Calculated properties

wurtzite AlAs / PBE (remark: without LO-TO splitting) / highest Γ-point phonon frequency: 349 cm-1 [experiment: AlAs (zinc blende, F-43m): highest zone-centre phonon 363 cm⁻¹ (Raman)]
Tl3PBr6 (Fm-3m, cubic), at 1 GPa / SevenNet-0 (machine-learned potential) / volume: 34 Å^3/atom
In2Ga2AsBi3 (R3m, rhombohedral), on the lattice of In2Ga2AsSb3 / PBE / avg. NN distance rNN: 2.688 angstrom / average Bi-site bond length (4 nearest neighbors): 2.763 angstrom
BiMn2Cl (P4mm, tetragonal) / rev-vdW-DF2 / volume: 23 Å^3/atom